crystal, symmetry, system, lab value, method, remark, volume [Å³ per atom]
tetragonal TaCoAgZn, P4mm, at 8 GPa, -, PET-OMat-S (machine-learned potential), -, 14.4
monoclinic WZr3SeTe7, Pm, -, -, r2SCAN+rVV10, -, 29.4
monoclinic Ni3Ag3Sn2, Pm, (001) in-plane biaxial strain of +3.6%, -, DFT-r2SCAN, -, 16.4
trigonal ordered Sc0.25Al0.75N, P3m1, -, -, DFT-PBEsol, -, 11.4
trigonal Pb3S2Se, P-3m1, -, -, PET-OMAD-S (machine-learned potential), -, 26.6
hexagonal osmium, P6_3/mmc, uniaxial strain ε = +2% along [11-20], unstrained Os (P63/mmc): volume 13.98 Å³/atom (diffraction), DFT (LDA), -, 13.8
Ti2WSi2Ge4, C2, -, -, DFT-r2SCAN, -, 14.9
cubic ordered Cd0.25Hg0.75Se, P-43m, (001) in-plane biaxial strain of -1.5%, -, DFT-r2SCAN, -, 29.3
tetragonal SnSeN2S, I-4m2, -, -, DFT-PBE, -, 16.4
tetragonal Cu5FBr4, I4/mmm, -, -, PET-OMat-S (machine-learned potential), -, 19.2
cubic PbHfO3, Pm-3m, started as Pm-3m, "PbHfO3 (Pbam): volume 14.10 Å³/atom (100 K, diffraction)", PET-MAD-S 1.6 (machine-learned potential), -, 14.1
tetragonal Ca2ZrTiO6, P4/mmm, at 3 GPa, -, DFT-PBE, -, 12.8
high quartz (silica), -, -, volume 13.23 Å³/atom (diffraction), PET-OMat-S (machine-learned potential), -, 14.0
K2NiF4-type Rb2MgF4, I4/mmm, -, -, PBE+D3(BJ), -, 16.5
monoclinic ordered MoSe1.25Te0.75, Pm, -, -, SevenNet-0+D3(BJ) (machine-learned potential), -, 22.0
hexagonal Ti3Co3GeSi2, P-62m, -, -, DFT (LDA), -, 12.5
Y2Si3As4O3, P-421m, -, -, DFT-PBE, -, 20.2
orthorhombic Ba3TaTi2O9, Cmmm, uniaxial strain ε = -1% along [001], -, SevenNet-l3i5 (machine-learned potential), -, 13.5
tetragonal ordered Sn0.5Ge0.5O, P4/nmm, (001) in-plane biaxial strain of +0.75%, -, rev-vdW-DF2, -, 16.2
monoclinic ordered Ge0.5Si0.5O2, P2_1/c, uniaxial strain ε = +1.5% along [001], -, DFT-PBEsol, -, 8.7
Pb3ZrTi2O9, P4mm, -, -, DFT-PBEsol, -, 13.1
tetragonal BaCuRuAs2, I-4m2, uniaxial strain ε = +2% along [001], -, DFT-PBE, -, 21.7
orthorhombic CoRu3Si8, Pmmm, -, -, MACE-MPA-0 (machine-learned potential), doubtful: it relaxed to a cell whose proportions differ from the given one's by over 8%, 14.4
Rb2TeCl3I3, R3m, -, -, PET-OMat-S (machine-learned potential), -, 42.1